Simulation summary

DFT (r2SCAN) gives TaWN3 [#160] a volume of 12 Å3/atom. DFT (r2SCAN) predicts that Zr12CdTlC6Te4 [#38] has a theoretical density of 7.56 g/cm^3, a decomposition energy (negative if stable) of 32 meV per atom, an atomization energy per atom of 6.16 eV/atom and an electronic DOS g(EF) of 0.34 per eV per atom. DFT (r2SCAN) predicts that Sc6Hf3C6Sb2 [#162] has a net spin moment of 0.0 Bohr magnetons per atom. DFT (r2SCAN) predicts that CoPt3 [R-3m] has a net spin moment of 0.8 Bohr magnetons per atom. When Co0.25Pt0.75 (Pm-3m) is measured, the saturation moment per atom is 0.7 μB. r2SCAN+rVV10 gives Cu2BeSiTe4 [#31] a theoretical density of 5.66 g/cm^3, a decomposition energy (negative if stable) of 27 meV per atom and an atomization energy per atom of 3.55 eV/atom. DFT (r2SCAN) gives the (0001) surface of Ti2TaC2Sb2 [R-3m] a γ_surf of 0.0 J/m². DFT (r2SCAN) predicts that silver bifluoride (AgHF2) [#127] has a ΔHf of -1.4 eV/atom. HSEsol gives SrSiP2 [#122] a calculated direct gap Eg^dir of 1.75 eV, a theoretical density of 3.31 g/cm^3 and a decomposition energy (negative if stable) of 16 meV per atom.